Compound & Space group & System & Method & Remark & Result & measured \\
\hline
Fe2 Ge1 Si1 Y1 & I4mm & - & r²SCAN & - & E_form -0.5 eV atom⁻¹ & - \\
Cu4 Mo1 O5 & I-4 & - & r²SCAN & - & E_form -1.1 eV atom⁻¹ & - \\
Al1 Cr1 F1 O4 & P212121 & - & r2SCAN+rVV10 & - & E_form -2.5 eV atom⁻¹ & - \\
RuInAs2 & P4/mbm & - & r2SCAN+rVV10 & - & computed band gap 0.0 eV & - \\
O7 Sc2 V2 & Fd-3m & - & r²SCAN & - & crystal density 4.44 g/cc; decomposition energy ΔEd (compound minus competing phases) 73 meV/atom; cohesive energy 6.52 eV atom⁻¹ & - \\
B12 C2 Tm1(031) & Immm & - & r²SCAN & - & surface energy σ 1.9 J m⁻² & - \\
Fe2 O5 P1 & C2/c & transition: Néel & HSE06 fit to orders & - & T_N^MF (HSE06, energy mapping) 631 K; HSE06 Weiss constant from a fit to ordered spin states 195 K; HSE06 spin-wave bandwidth from exchange constants fitted to magnetic orderings 140 meV; HSE06 magnon velocity vm by the energy-mapping method 11.3 km s⁻¹ & - \\
Cu4 S6 Ti3 & P21/m & - & r²SCAN & the magnetic order is undecided & net magnetic moment μ 0.1 Bohr magnetons per atom & - \\
As3 Ga1 Se2 & Pm & - & r²SCAN & - & mean atomic volume 26 Å^3/atom & - \\
Fe1 K1 O2 & Fdd2 & - & r²SCAN & - & mean atomic volume 16 Å^3/atom & Fe1 K1 O2 (Pbca): volume = 15.55 Å³/atom (diffraction) \\
Ag2 O3 Sr2 & Pmmn & - & r²SCAN & - & E_form -1.6 eV atom⁻¹ & - \\
N3 Si2 Y1 & Pnma & - & r²SCAN & - & crystal density 3.86 g/cc; decomposition energy ΔEd (compound minus competing phases) 221 meV/atom; cohesive energy 5.87 eV atom⁻¹ & - \\